Computed values

1. Ca₃Cu₂ in P4/mbm, scandium at the calcium position (6-fold site), sublattice concentration 1/18: r2SCAN meta-GGA a 7.740 Å, c-axis lattice parameter 4.282 Å, avg. dopant–NN distance (6 neighbors) 2.932 Å, lattice volume change on a per-atom basis -1.954 %
2. MgAu8Al2 in P-1, neutral Mg-on-Al antisite, 33-atom cell, from the pure elements: r2SCAN meta-GGA defect formation enthalpy ΔHf -0.03 eV
3. stannite Cu₂ZnGeS₄ in I-42m, nickel at the zinc position, sublattice concentration 1/4: PBEsol+SOC (remark: doubtful: the moment doesn't fit the electron count, so bands are partly filled on this k-mesh) net spin magnetic moment per cell 1.268 Bohr magnetons, maximum site-projected spin moment 0.724 Bohr magnetons, maximum on-site orbital magnetic moment (absolute value) 0.152 Bohr magnetons
4. B2 VRu in Pm-3m, iron at the vanadium position, 6.25% Fe doping: PBEsol+DMFT long-time d-shell moment in the paramagnet (maximum over sites) 2.406 Bohr magnetons, maximum equal-time d-shell moment 2.679 Bohr magnetons
5. MoPt₂Cu in P4/mmm, (110) face, 5.8 Å thin film: HISS (remark: doubtful: it includes the strain energy of another functional's geometry) surface energy per unit area 2.55 J/m²
6. BaSr₂Mg₂In₂ in R-3m, (11-20) face, 7.8 Å thin film: AM05 electron work function 1.94 eV
7. ordered Ta₀.₈Nb₀.₂C in I4/m, (001) face, 6.7 Å thin film: r2SCAN meta-GGA electron work function 3.48 eV
8. Mg₂GeO₄ in Fddd: DFT (PBEsol) cell volume per atom 11.1 Å3/atom [experiment: Mg2GeO4 (Fd-3m): volume 10.01 Å³/atom (diffraction)]
9. FePt₂Ni₅ in Cmmm, neutral antisite platinum on the nickel sublattice (site 1 of 3), 32-atom simulation cell, with respect to the elemental phases: r2SCAN meta-GGA (remark: doubtful: it includes the strain energy of another functional's geometry) defect formation enthalpy ΔHf 0.18 eV
10. GeSi₅C₅Sn in Pm, phosphorus at the tin position, sublattice concentration 1/4: DFT (PBEsol) ΔE_sub -0.95 eV
11. In₅NAs₃Sb in R3m, (11-20) face, 4.2 Å thin film: r²SCAN+SOC calculated band gap 1.70 eV
12. chalcopyrite ZnSnAs₂ in I-42d: HSEsol calculated maximum bandgap in the neighbourhood of the Fermi energy 0.798 eV, calculated HOMO-LUMO gap 0.798 eV [experiment: band gap 0.73 eV (chalcopyrite, 300 K)]